First-principles data

HSE06 run on BaHgS2 (space group Pmc2_1) finished: calculated bandgap = 2.04 eV
rVV10 run on YAuGe (space group P6_3mc) finished: longitudinal acoustic velocity (vL) = 3.97 km/s, transverse sound velocity = 2.13 km/s, Debye temp. = 254 K; vs experimental value: Debye temperature = 289 K (calorimetric, T^3 term of the low-temperature specific heat)